Calculated properties

TmPd2Si2 (I4/mmm, No. 139) | PBEsol, Reuss's bound at 300 K | PBEsol Reuss bulk modulus K_R at 300 K 138 GPa
GdMnOsH6 (F-43m), element: H | r2SCAN, harmonic | one-dimensional root-mean-square displacement of hydrogen at 298 K from r2SCAN 0.220 Å
ThOsBe (P4/nmm, No. 129) | r2SCAN+rVV10 | crystal density 13.07 g cm⁻³ | E_hull (compound itself excluded from the hull) 86 meV atom⁻¹ | cohesive energy of the solid 6.52 eV per atom | N(E_F) 0.45 per eV per atom
ZrIrBe (Pnma) | DFT-r2SCAN | volume 14.8 A^3/atom
elpasolite Cs2LiYCl6 (Fm-3m, No. 225) | r2SCAN+rVV10 | crystal density 3.40 g cm⁻³ | E_hull (compound itself excluded from the hull) -28 meV atom⁻¹ | cohesive energy of the solid 4.08 eV per atom [measured: density = 3.31 g/cm³]
Na2Ti2O5 (C2/m, No. 12) | DFT-r2SCAN | net spin moment 0.00 μB per atom
Ir5Zn2B2As (P4/mbm, No. 127) | a learned potential, quasi-harmonic to first order, on a structure that the potential relaxed and DFT didn't | coefficient of linear thermal expansion parallel to c at 300 K (machine learning force field) 14.3 10⁻⁶/K
BaMn2Sb2 (I4/mmm, No. 139) | DFT-r2SCAN | volume 28.2 A^3/atom
BaPt (P63/mmc, No. 194), wavelength: 1064, thickness: 10 | DFT-PBEsol | CIELAB b* -6 | chroma √(a*² + b*²) 6 | solar absorptance of a flat surface 57 % | visible light transmission (VLT) at 10 nm film thickness 50 % | photon-energy span of the hyperbolic band 0.28 eV | polarization contrast in reflectance at 1064 nm 50 points
KCo2Se2Br2 (Immm, No. 71) | r2SCAN+rVV10 | smallest principal plasma frequency 0.65 eV | free-carrier plasma frequency along the direction where it is highest 3.90 eV | rms Fermi velocity 4.19 10⁵ m/s | resistivity–MFP product 41.9 10⁻¹⁶ Ω m² | product of bulk resistivity and mean free path along the most favourable axis 17.2 10⁻¹⁶ Ω m² | highest ρλ among the transport axes 258.3 10⁻¹⁶ Ω m²
NaPdPCl6 (P1, No. 1) | G0W0 with the Bethe-Salpeter equation (from r2SCAN) | calculated G0W0+BSE optical gap 2.17 eV | lowest direct exciton energy (G0W0+BSE) 2.25 eV | lowest singlet exciton binding energy based on G0W0 quasiparticle energies 2.10 eV
Sr3B2N4 (Pm-3m) | DFT-r2SCAN | crystal density 3.81 g cm⁻³ | E_hull (compound itself excluded from the hull) 7 meV atom⁻¹ | cohesive energy of the solid 5.38 eV per atom [measured: Sr3B2N4 (α, cubic, Im-3m): density = 3.8 g/cm³ (calculated from X-ray cell)]
RbCdScTe3 (Cmcm, No. 63) | DFT-r2SCAN (remark: without LO-TO splitting) | highest phonon wavenumber at q = 0 (without LO–TO splitting) 218 cm^-1
RbICl4 (C2/c, No. 15) | DD-RSH-CAM with spin-orbit coupling | calculated VBM–CBM gap 4.74 eV
Li3NbO4 (Fmm2, No. 42) | DFT-r2SCAN | volume 9.0 A^3/atom [measured: Li3NbO4 (C2/m): volume = 9.39 Å³/atom (20 K, diffraction)]
LiPt2Cd5 (R-3m, No. 166) | DFT-r2SCAN | volume 17.8 A^3/atom
ThIr2BeSi (I4mm, No. 107) | DFT-r2SCAN | net spin moment 0.00 μB per atom
Th2CoOsSi2 (Imm2, No. 44) | DFT-r2SCAN | maximum local moment m_max 0.82 μ_B | saturation magnetization 0.08 T | magnitude of the spin polarisation P at the Fermi energy 28 % | E(lowest non-FM order) − E(FM) 19.5 meV per magnetic atom
Mg2NiH4 (I41/a) | DFT-r2SCAN | crystal density 2.33 g cm⁻³ | E_hull (compound itself excluded from the hull) 30 meV atom⁻¹ | cohesive energy of the solid 2.76 eV per atom [measured: Mg2NiH4 (C2/c): density = 2.685 g/cm³]
Ni2BiTe (P-6m2, No. 187) | DFT-r2SCAN | formation energy from the elements -0.08 eV per atom
Ba2NbO2F4 (I4/mmm, No. 139) | r2SCAN+rVV10, from the optical spectrum | Drude plasma frequency 2.56 eV
PbPd(CO3)2 (P-1, No. 2) | B3LYP | volume 15.4 A^3/atom
MgZn2As2 (P-3m1) | r2SCAN+rVV10 | hole effective mass in the heaviest direction 1.11 mₑ | VB1–VB2 splitting at the VBM 0.00 eV | minimum interband spacing to the next-higher band over near-edge electron states 1.20 eV | smallest energy separation to the next band among states near the valence band maximum 0.00 eV | average effective mass of the heavier carrier 0.75 mₑ
LaCo4Si3P9 (R3) | DFT-HSE06 | calculated minimum direct energy gap 0.06 eV